DFT results

When Cl5NbRb2S (space group I4mm) is calculated with r2SCANh, the average volume per atom is 28.6 Å3/atom.
As measured, CsAu (Pm-3m) has a volume of 38.60 Å³/atom (293 K, diffraction). When CsAu (space group P63/mmc) is calculated with r2SCAN, the average volume per atom is 47.8 Å3/atom.
When CoLi3S4 (space group P-43m) is calculated with r2SCAN+rVV10, the average volume per atom is 25.2 Å3/atom.
When ClI3Th (space group P-1) is calculated with r2SCAN+rVV10, the average volume per atom is 36.4 Å3/atom.
When double perovskite CoFeLa2O6 (space group R-3) is calculated with r2SCAN+rVV10, the average volume per atom is 11.4 Å3/atom.
We ran HSE06 on Lu3N2O4Ta (space group P1) and found that its average volume per atom is 13.2 Å3/atom.
When As3Cd3Rb (space group Pm-3n) is calculated with r2SCAN+rVV10, the average volume per atom is 29.5 Å3/atom.
When Ba3ClInO4 (space group P-43m) is calculated with r2SCAN, the average volume per atom is 22.6 Å3/atom.